{"formula": "monoclinic CoNiGeSi", "sg": "P21, No. 4", "case": "+3% uniaxial strain along [010]", "xc": "r2SCAN meta-GGA", "density of states within about 0.2 eV of the Fermi level [states/eV per atom]": 0.441}
{"formula": "CdZn3S3Se", "sg": "R3m", "case": "+2% biaxial strain in the (0001) plane", "xc": "DFT (PBEsol)", "lattice constant a [Å]": 8.012, "lattice constant c [Å]": 9.434, "density [g/cm³]": 4.594, "mean distance to the nearest neighbour [Å]": 2.389, "shortest distance from Cd to its first shell of neighbours [Å]": 2.529, "longest distance from Cd to its first shell of neighbours [Å]": 2.582}
{"formula": "orthorhombic MnPtNi2", "sg": "Pmm2, No. 25", "xc": "SevenNet-0 (machine-learned potential)", "formation energy [eV per atom]": -0.10}
{"formula": "monoclinic MgSnZn2O4", "sg": "C2/m, No. 12", "xc": "r2SCAN meta-GGA", "calculated band gap [eV]": 1.12}
{"formula": "tetragonal ordered SrZr0.5Hf0.5O3", "sg": "I4/m, No. 87", "xc": "DFT (PBEsol)", "remark": "doubtful", "hole mass (harmonic mean over directions) [m_e]": 2.323}
{"formula": "trigonal Ta2GeC", "sg": "P3m1, No. 156", "xc": "DFT-LDA", "lowest optical phonon at the zone centre (negative if imaginary) [cm⁻¹]": 42.57}
{"formula": "MnFe3", "sg": "R-3m", "xc": "PET-OMat-S (machine-learned potential)", "formation energy [eV per atom]": 0.05}
{"formula": "orthorhombic ordered Ge0.25Si0.75", "sg": "Pmn21, No. 31", "xc": "DFT-LDA", "volume [Å³ per atom]": 20.0}
{"formula": "cubic BaF2", "sg": "Fm-3m", "xc": "DFT (PBE)", "Poisson's ratio (Hill average)": 0.307, "longitudinal speed of sound in a polycrystal [km/s]": 4.256, "transverse speed of sound in a polycrystal [km/s]": 2.244, "elastic Debye temperature [K]": 272.7, "observed": "Poisson's ratio 0.309 (fluorite, 298 K, Hill average, pulse superposition), longitudinal speed of sound 4.342 km/s (fluorite, 298 K, Hill average, pulse superposition), transverse speed of sound 2.28 km/s (fluorite, polycrystal), Debye temperature 283 K (cubic)"}
{"formula": "orthorhombic VNbO4", "sg": "Pmma, No. 51", "xc": "DFT (PBE)", "net magnetic moment [μB per atom]": 0.27}
{"formula": "orthorhombic RuIn2", "sg": "Fddd, No. 70", "xc": "DFT (PBEsol)", "volume [Å³ per atom]": 18.0}
{"formula": "monoclinic ordered Ga1.5Al0.5S3", "sg": "Cm, No. 8", "xc": "SevenNet-0 (machine-learned potential)", "formation energy [eV per atom]": -0.70}
{"formula": "tetragonal RbMg2AsSe", "sg": "I-4m2, No. 119", "xc": "HSE06 hybrid DFT", "calculated band gap [eV]": 1.33}
{"formula": "GaBNP", "sg": "P-6m2", "case": "+2.4% biaxial strain in the (0001) plane", "xc": "RPBE+D3", "volume [Å³ per atom]": 16.3}
{"formula": "SnSi5C6", "sg": "P3m1", "xc": "SevenNet-l3i5 (machine-learned potential)", "remark": "without LO-TO splitting", "highest zone-center phonon frequency [cm⁻¹]": 882}
{"formula": "trigonal ordered In0.25Ga0.75Se0.5S0.5", "sg": "P3m1, No. 156", "case": "+3.6% biaxial strain in the (0001) plane", "xc": "HSEsol", "calculated smallest direct gap [eV]": 0.940}
{"formula": "RbInS2", "sg": "I-42d", "case": "at 3 GPa", "xc": "DFT (PBEsol)", "hole mass (harmonic mean over directions) [m_e]": 0.607}
{"formula": "C15 ZrZn2", "sg": "Fd-3m, No. 227", "xc": "DFT (PBEsol)", "density of states within about 0.2 eV of the Fermi level [states/eV per atom]": 1.277}
{"formula": "cubic perovskite YAlO3", "xc": "HSE06@PBE", "calculated band gap [eV]": 4.71}
{"formula": "cubic ordered Ba0.5Ca0.5NbO3", "sg": "Fm-3m, No. 225", "xc": "DFT (PBEsol)", "lowest optical phonon at the zone centre (negative if imaginary) [cm⁻¹]": -98.96}
{"formula": "MoSi", "sg": "Cmmm", "xc": "DFT (PBE)", "density [g/cm³]": 7.112, "mean distance to the nearest neighbour [Å]": 2.534, "lattice constant a [Å]": 3.287, "lattice constant b [Å]": 4.568, "lattice constant c [Å]": 3.857, "mean distance from the Mo site to its 12 nearest neighbours [Å]": 2.779}
{"formula": "orthorhombic WMoC", "sg": "Pna21, No. 33", "xc": "PET-OMat-S (machine-learned potential)", "volume [Å³ per atom]": 12.6}
{"formula": "tetragonal Ba2ZrPbO6", "sg": "P4/mmm, No. 123", "case": "+1.5% uniaxial strain along [001]", "xc": "DFT (PBEsol)", "mean electron effective mass [electron masses]": 0.19}
{"formula": "hexagonal LuGaO3", "sg": "P63/mmc, No. 194", "case": "-2.4% biaxial strain in the (11-20) plane, other dimensions held", "xc": "DFT (PBE)", "mean in-plane stress, positive in tension [GPa]": -10.33}
{"formula": "monoclinic AlB5N6", "sg": "Cm, No. 8", "case": "+1.6% biaxial strain in the (001) plane", "xc": "DFT-LDA", "longest distance from B to its first shell of neighbours [Å]": 1.662, "strain normal to the (001) plane [%]": -0.495}
{"formula": "Si7C6Ge", "sg": "R3m", "case": "at 2 GPa", "xc": "DFT-LDA", "calculated band gap [eV]": 0.00}
{"formula": "tetragonal LiBe2SiGe", "sg": "P4/nmm, No. 129", "xc": "DFT (PBEsol)", "remark": "doubtful: it includes the strain energy of another functional's geometry", "formation energy [eV per atom]": 0.04}
{"formula": "Pr2TiAlO6", "sg": "R-3", "xc": "r2SCAN meta-GGA", "largest spin moment on one atom [μB]": 2.141}
{"formula": "orthorhombic Ag2PbGeSe4", "sg": "Ama2, No. 40", "case": "on the lattice of Ag2PbGeS4", "xc": "HSE06@PBE", "calculated smallest direct gap [eV]": 1.448}
{"formula": "cubic TiGeO4", "sg": "F-43m, No. 216", "xc": "DFT (PBEsol)", "remark": "without LO-TO splitting", "highest zone-center phonon frequency [cm⁻¹]": 1034}
{"formula": "monoclinic Ta4WZr2C7", "sg": "Cm, No. 8", "xc": "AM05", "remark": "doubtful: it includes the strain energy of another functional's geometry", "formation energy [eV per atom]": -0.64}
{"formula": "hexagonal YMg2", "sg": "P63/mmc, No. 194", "xc": "r2SCAN+SOC", "remark": "doubtful: it includes the strain energy of another functional's geometry", "formation energy [eV per atom]": -0.10, "observed": "formation enthalpy -42.61 kJ/mol (calorimetry)"}